Computed values

We ran GGA-PBE on ScFeC (P-62m) and found that its volume is 11 Å³ per atom. We ran r2SCAN+rVV10 on Mo2BrF5 (Cm, No. 8) and found that its volume is 17 Å³ per atom. We ran HSE on LiLa2FeO6 (R-3, No. 148) and found that its volume is 11 Å³ per atom. We ran r2SCAN+rVV10 on NbXeIBr4 (P-1, No. 2) (no spin) and found that its volume is 36 Å³ per atom. When Na2Ti2TeO8 (C2/m, No. 12) is calculated with r2SCAN+rVV10, the volume is 13 Å³ per atom. When K4PbO3 (P-1, No. 2) is calculated with r²SCAN, the volume is 23 Å³ per atom. Experimentally, K4PbO3 (Pbca) has a volume of 21.81 Å³/atom (diffraction). When TiMnAs (P-62m, No. 189) is calculated with r²SCAN, the volume is 15 Å³ per atom. When RbBiF4 (I4_1/amd, No. 141) is calculated with r²SCAN, the volume is 17 Å³ per atom. When Gd2CCl2 (P-3m1, No. 164) is calculated with GGA-PBE, the volume is 25 Å³ per atom. In experiments on it, the volume is 23.20 Å³/atom (diffraction). We ran r2SCAN+rVV10 on EuBi3O4Cl3 (I4mm, No. 107) and found that its volume is 19 Å³ per atom. We ran r²SCAN on Ti5AlSb2 (I4/mcm, No. 140) and found that its volume is 18 Å³ per atom. We ran optB86b-vdW on Y4PdBr5 (C2/m) and found that its volume is 29 Å³ per atom. When BaPtF6 (barium hexafluoridoplatinate(IV)) (R-3, No. 148) is calculated with HSEsol, the volume is 14 Å³ per atom. When LiTiCo2 (Fm-3m) is calculated with r²SCAN, the volume is 12 Å³ per atom. When Tl2MnO4 (C2/m, No. 12) is calculated with r2SCAN+rVV10, the volume is 16 Å³ per atom. When BiO2 (dibismuth tetroxide) (P2/c, No. 13) is calculated with r²SCAN, the volume is 15 Å³ per atom. In experiments on BiO2 (P21/m), the volume is 23.80 Å³/atom (298 K, diffraction). We ran r2SCAN+rVV10 on BaCa2Br6 (C2/c, No. 15) and found that its volume is 34 Å³ per atom. When ZnBe4S5 (I-4, No. 82) is calculated with r²SCAN, the volume is 15 Å³ per atom. We ran HSE on KNa5O3 (Imm2, No. 44) and found that its volume is 15 Å³ per atom. When Co2VO4 (Cm) is calculated with r2SCAN+U, the volume is 11 Å³ per atom. We ran r²SCAN on Ca2SnN2 (Cmce) and found that its volume is 17 Å³ per atom. We ran GGA-PBE on betaII-lithium iron orthosilicate and found that its volume is 11 Å³ per atom. In the lab, it shows a volume of 10.44 Å³/atom (diffraction). When LiFeF4 (P2_1/c, No. 14) is calculated with r2SCAN+U, the volume is 11 Å³ per atom. When Sb2Te2Se (R3m, No. 160) is calculated with r2SCAN+D4, the volume is 31 Å³ per atom. Measurements on Sb2Te2Se (R-3m) find a volume of 30.32 Å³/atom (302 K, diffraction).